Simulation summary

## B2 InRh, niobium substitutional on rhodium, 1 in 16
HSE12s results
density of states within about 0.4 eV of the Fermi level: 0.364 states/eV per atom

## orthorhombic AgAl₃Sc₄ [Pmmm], neutral scandium vacancy (next to 2 Ag and 6 Al), 32-atom cell, from the pure elements
r2SCAN+SOC results
remark: doubtful: it includes the strain energy of another functional's geometry
formation energy: 1.5 eV

## tetragonal Al₄ScTa₂ [I4/mmm], hafnium substitutional on tantalum, 1 in 8
DFT-PBEsol results
substitution energy: 0.1 eV

## scheelite-type BaMoO₄, silicon substitutional on oxygen, 1 in 16
HLE17 results
computed widest gap near the Fermi level: 2.062 eV
computed gap between filled and empty levels: 0.814 eV
expt.: undoped BaMoO4 (I41/a): band gap 4.43 eV (Urbach fit of absorption edge)

## Au₃Bi₃Sn, (101̄1)-oriented slab, about 14 Å thick (on the ordered crystal's own axes), with Pb for the outermost Bi
optB88-vdW results
density of states within about 0.2 eV of the Fermi level: 0.412 states/eV per atom

## SnGeSeTe [R3m]
DFT-PBEsol results
formation energy: -0.3 eV per atom

## Cu2ZnSnS4 [I-42m], Rh substituting for Zn, 1 in 4
DFT-r2SCAN results
remark: doubtful: the run may have ended in a false, metastable or unconverged electronic or spin state
substitution energy: 2.2 eV

## Cu3Al [Pmmn], Ni substituting for Cu (site 2 of 2), 1 in 24
DFT-PBEsol results
density of states within about 0.4 eV of the Fermi level: 0.317 states/eV per atom

## rhombohedral C₇Ta₅V₂ [R3̄m]
PBEsol+DMFT results
largest lasting moment of a d shell in the paramagnet: 0.217 μB
largest instantaneous moment of a d shell: 1.787 μB

## rhombohedral Al₂Ti₃ [R3̄m]
DFT-r2SCAN results
density of states within about 0.4 eV of the Fermi level: 0.625 states/eV per atom
spin polarisation near the Fermi level: -10.32 %
largest spin moment on one atom: 0.847 μB

## trigonal ordered InSe₀.₇₅S₀.₂₅ [P3m1], neutral hydrogen interstitial, 32-atom cell, from the pure elements
DFT (LDA) results
remark: doubtful: it includes the strain energy of another functional's geometry
formation energy: 1.1 eV

## MgSc2Fe [P4/mmm], (110) surface, 8.8 Å film
HSEsol results
computed band gap: 0.0 eV

## orthorhombic N₂Sc₄Te₃ [Pnma], yttrium substitutional on scandium (9-fold site), 1 in 16
PET-OMat-S (machine-learned potential) results
substitution energy: -0.1 eV

## GaAl2BN4 [I-4], (100) surface, 8.5 Å film
DFT-r2SCAN results
remark: doubtful: a missing or small moment may come from starting with too little spin, or none
surface energy: 5.0 J/m²

## Ga7P6Sb [R3m], neutral Ga-on-P antisite (site 2 of 6), 42-atom cell
DFT-HSE06 results
remark: doubtful: a missing or small moment may come from starting with too little spin, or none
net spin moment of the cell: 0.000 μB
largest spin moment on one atom: 0.000 μB

## trigonal Ga₅InN₅Sb [P3m1], neutral gallium vacancy (site 2 of 5), 36-atom cell, from the pure elements
SevenNet-l3i5 (machine-learned potential) results
remark: doubtful: it relaxed to a cell whose proportions differ from the given one's by over 8%
formation energy: 0.4 eV

## trigonal C₆NbSi₃Ta₂ [P3m1], neutral silicon-on-carbon antisite (site 1 of 6), 36-atom cell
DFT-r2SCAN results
mean outward shift of the defect site's first shell of neighbours: 0.277 Å
largest shift of a host atom: 0.291 Å

## trigonal Ag₂Pt₇ [P3̄1m], (0001) facet, 13.8 Å film
DFT-r2SCAN results
density of states within about 0.2 eV of the Fermi level: 1.102 states/eV per atom

## rhombohedral Bi₂Se₃ [R3̄m], cobalt substitutional on bismuth, 1 in 14
r2SCAN+rVV10 results
substitution energy: 1.5 eV

## trigonal C₄MoSiTi₂ [P3m1], lead substitutional on silicon (site 1 of 2), 1 in 6
DFT (LDA) results
remark: doubtful: it includes the strain energy of another functional's geometry
substitution energy: 2.4 eV

## delafossite AgInO₂, titanium substitutional on indium, 1 in 7
MACE-MPA-0+D3(BJ) (machine-learned potential) results
substitution energy: -3.9 eV

## trigonal Al₄GaInP₆ [P3m1], neutral aluminum vacancy (site 4 of 4), 48-atom cell, from the pure elements
DFT (LDA) results
remark: doubtful: it includes the strain energy of another functional's geometry
formation energy: 4.9 eV

## triclinic C₆Hf₃NbTa₂ [P1̄], boron substitutional on carbon (next to 3 Hf, 2 Nb and 1 Ta), 1 in 12
r2SCAN+SOC results
remark: doubtful: it includes the strain energy of another functional's geometry
substitution energy: 0.6 eV

## RuCuGa2 [P4/mmm], (110) surface, 4.4 Å film
DFT-r2SCAN results
work function: 4.7 eV

## tetragonal Se₄V₅ [I4/m]
DFT-r2SCAN results
volume: 16 Å³ per atom

## trigonal CaIr₂O₆ [P3̄1m], (101̄1) facet, 9.9 Å film
DFT-r2SCAN results
remark: doubtful
mean distance to the nearest neighbour: 1.957 Å
distance between the film's outermost nuclei: 8.824 Å
shortest distance between two atoms: 1.785 Å

## tetragonal CaPt₃Sc₂ [P4/mmm], (101) facet, 12.4 Å film
DFT (LDA) results
remark: doubtful: it includes the strain energy of another functional's geometry
surface energy: 1.9 J/m²

## Hf5TaAg2 [P-4m2]
PET-OMAD-S (machine-learned potential) results
bulk modulus: 121 GPa

## ZrIn2 [I41/amd], (001) surface, 13.6 Å film
DFT-HSE06 results
remark: doubtful: it includes the strain energy of another functional's geometry
surface energy: 1.1 J/m²

## TiTaW [P3m1]
DFT (LDA) results
remark: doubtful: it includes the strain energy of another functional's geometry
formation energy: 0.0 eV per atom

## Ga7P2As5 [I-4m2], neutral As vacancy (site 2 of 3), 28-atom cell, from the pure elements
DFT (LDA) results
remark: doubtful: it includes the strain energy of another functional's geometry
formation energy: 3.0 eV

## tetragonal Al₄MnPd₃ [P4/mmm]
BEEF-vdW results
density of states within about 0.4 eV of the Fermi level: 0.486 states/eV per atom
spin polarisation near the Fermi level: -34.74 %
largest spin moment on one atom: 1.437 μB